compound & space group & system & method & remark & result & lab value \\
\hline
hexagonal WSi$_2$ & - & - & MS0 & - & atomic volume 13.3 A^3/atom & WSi2 (I4/mmm): volume = 13.48 Å³/atom (diffraction) \\
RbZn$_2$BO$_3$Br$_2$ & #155 & substitutional Hg on the Zn site, substituted fraction x = 1/8 & r²SCAN0 & - & calculated largest energy gap near the Fermi level 5.688 eV; calculated energy gap between occupied and unoccupied states 5.688 eV & undoped RbZn2BO3Br2 (R32): optical gap = 5.79 eV (UV absorption edge) \\
intermetallic RuIr$_7$ & #225 & substitutional Pt on the Ir site (next to 12 Ir), substituted fraction x = 1/28 & r²SCAN+rVV10 & - & substitution energy E$_{sub}$ 0.24 eV & - \\
ordered Sb$_2$AsTe$_{1.5}$S$_{0.5}$ & #8 & - & HSE06+D3(BJ) & doubtful & calculated band-gap energy 0.21 eV & - \\
gallium sulfide GaS & #166 & substitutional Ti on the Ga site, x_Ti = 25% & r²SCAN+D3(BJ) & - & mean dopant-site bond length (CN = 4) 2.526 Å; lattice volume change on a per-atom basis -6.163 % & - \\
Mg$_2$Zn$_4$Se$_3$Te$_3$ & #8 & neutral Te on the Se site (site 3 of 3), periodic cell with 36 atoms & DSH & - & calculated largest energy gap near the Fermi level 2.785 eV; calculated energy gap between occupied and unoccupied states 2.785 eV & - \\
silver gallium aluminum selenide Ag$_3$Ga$_2$AlSe$_6$ & #82 & substitutional Sn on the Ga site (site 2 of 3), substituted fraction x = 1/4 & r2SCAN & - & substitution energy E$_{sub}$ 1.51 eV & - \\
intermetallic CoAg$_3$Cu$_2$ & #12 & - & vdW-DF-C09 & doubtful: it includes the strain energy of another functional's geometry & E$_f$ 0.24 eV atom⁻¹ & - \\
palmierite-type Sr$_3$V$_2$O$_8$ & - & substitutional Ni on the vanadium site, substituted fraction x = 1/4 & r2SCAN & - & length of lattice vector a 5.601 Å; c-axis length 20.18 Å; lattice volume change on a per-atom basis 0.005 % & - \\
intermetallic Ca$_2$HgSn & #225 & substitutional Ag on the Hg site, substituted fraction x = 1/8 & rVV10 & doubtful: it includes the strain energy of another functional's geometry & substitution energy E$_{sub}$ 0.34 eV & - \\
ordered HfTa$_{0.5}$Nb$_{0.5}$O$_4$ & #35 & neutral vacant O site (site 4 of 4), 24-atom cell, chemical potentials of the pure elements & SCAN+rVV10 & doubtful: it includes the strain energy of another functional's geometry & defect formation energy 5.87 eV & - \\
platinum silver oxide PtAgO$_2$ & #12 & (010) surface, film thickness 7.7 Å & r2SCAN & - & surface energy per unit area 1.85 J/m^2 & - \\